With AM05, we obtain for ordered Ta0.5Nb0.5Au4Ag [P4/mmm, #123] (1/1 superlattice) (remark: doubtful: it includes the strain energy of another functional's geometry) a formation energy per atom of -0.08 eV atom⁻¹.
Calculations on Zr3Pt2Ni [P21/m] with r2SCAN yield a DOS within ~0.4 eV of E_F of 0.687 states/eV per atom.
With r2SCAN, we obtain for Ge2Mn2Mo2TaV [P-4m2, #115] (2/2 superlattice) (remark: doubtful) a magnetic moment per atom of 0.50 μB per atom.
Calculations on ordered LaNiSnSi0.5Ge0.5 [Amm2, #38] (1/1 superlattice) with revTPSS yield a theoretical E_g of 0.00 eV.
Calculations on As2TaW [P2_1/c, #14] (2/2 superlattice) with PBEsol yield an average volume per atom of 16.7 Å^3/atom.
As measured, TiRu (Pm-3m) has a formation enthalpy of -154 kJ/mol, or -0.798 eV per atom (by calorimetry). With RPA@r²SCAN, we obtain for TiRu [P4/nmm] a formation energy per atom of -0.26 eV atom⁻¹.
With r²SCAN+rVV10, we obtain for a two-dimensional crystal of At2Sn (bilayer, one layer rotated by 180°, At directly above At) an interlayer binding energy E_b of the two sheets of 0.130 J/m^2.
With PBEsol, we obtain for A-type Lu2O3 an electron effective mass of 0.39 m₀.
Calculations on AgAu [P4/mmm] (3 + 3 superlattice) with PBEsol yield a DOS within ~0.4 eV of E_F of 0.283 states/eV per atom.
Calculations on Cr4CoRh [F-43m] (1 + 1 superlattice) with SCAN yield a DOS within ~0.4 eV of E_F of 0.886 states/eV per atom.
Calculations on ordered CuAl0.5Ga0.5O2 [P2/c, #13] (2/2 superlattice) with SevenNet-l3i5 (machine-learned potential) yield a G_H of 62.25 GPa, an E_VRH of 165.1 GPa, a VRH Poisson's ratio of 0.326, a polycrystalline longitudinal sound velocity of 6.588 km s⁻¹, a polycrystalline shear wave velocity of 3.349 km s⁻¹ and a Debye temperature from elastic constants of 506.1 K.
With rMS-RPBEl, we obtain for InGa3P2As2 [P-4m2] (remark: doubtful: it includes the strain energy of another functional's geometry) a formation energy per atom of -0.31 eV atom⁻¹.